compound	space group	system	theory	result	experiment
PdS	P42/mmc	-	DFT (r2SCAN)	magnetic moment 0.00 μB/atom	-
lithium aluminum telluride (LiAlTe2)	No. 33	-	r2SCAN+rVV10	density 4.03 g/cm³; energy above competing phases -52 meV/atom; cohesive energy 3.42 eV/atom	-
zinc tetracyanonickelate(II) (ZnNi(CN)4)	No. 132	-	DFT (r2SCAN)	volume 17.8 Å³/atom	-
vacancy-ordered double perovskite Cs2GeCl6	Fm-3m	-	DFT-PBE	magnetic moment 0.00 μB/atom	-
FIN2Ti2	No. 11	-	r2SCAN+rVV10	bulk modulus 51 GPa	-
CuNi3O4	No. 221	-	DFT (r2SCAN)	shear modulus 87 GPa; Young's modulus 230 GPa	-
CsF5Hf	No. 123	element: F, site: F1	the Bethe-Salpeter equation for an X-ray absorption spectrum (on r2SCAN's bands)	cross-section at the first peak of the F K edge by the Bethe-Salpeter equation 2.004 Mb	-
Nb5Ni4P4	I4/m	-	DFT (r2SCAN)	magnetic moment 0.00 μB/atom	-
molybdenum trichloride (MoCl3)	No. 2	-	r2SCAN+rVV10	volume 22.6 Å³/atom	MoCl3 (C2/c): volume = 22.32 Å³/atom (diffraction)
CrKMn2O6	No. 63	-	r2SCAN+U	density 3.55 g/cm³; energy above competing phases -23 meV/atom	-
FeLi2O6Te	No. 7	-	DFT (r2SCAN)	magnetic moment 0.00 μB/atom	-
beryllium aluminum oxide (BeAl2O4)	No. 164	-	hybrid DFT (HSE06)	volume 8.2 Å³/atom	BeAl2O4 (Pnma): volume = 8.14 Å³/atom (diffraction)
Li2IrSi3	P63/mmc	-	DFT (r2SCAN)	volume 14.1 Å³/atom	-
Cd3GdHg4	No. 229	-	DFT (r2SCAN)	formation energy -0.16 eV/atom	-
KMoO3	Pm-3m	-	r2SCAN+U	formation energy -2.09 eV/atom	-
(SeCl3)(SO3Cl)	P3	-	r2SCAN+D4	magnetic moment 0.00 μB/atom	-
beryllium chloride (BeCl2)	No. 230	-	DFT (r2SCAN)	magnetic moment 0.00 μB/atom	-
BrCl3Cs2Zn	No. 62	-	HSEsol	formation energy -1.81 eV/atom	-
La2AlCrO6	R-3	double counting: following, kelvin: 600	PBEsol+DMFT at 600 K	magnetic ions' share of the states at the poorer edge of the gap by DMFT, taken as 0 if there is no gap or a wide band sets it 77 %; mean lasting moment of the Cr atoms by DMFT 2.9 μB	-
BaCrH6Ru	No. 109	-	DFT (r2SCAN)	volume 12.1 Å³/atom	-
hexagonal iron germanide	-	-	DFT (r2SCAN)	shear modulus 65 GPa; Young's modulus 165 GPa	-
CLu2S	No. 194	-	DFT (r2SCAN)	volume 17.5 Å³/atom	-
silver copper sulfide (AgCuS)	No. 63	-	r2SCAN+rVV10	shear modulus 17 GPa; Young's modulus 47 GPa	-
H6Na2Pd	No. 164	-	DFT (r2SCAN)	calculated band gap 2.83 eV	-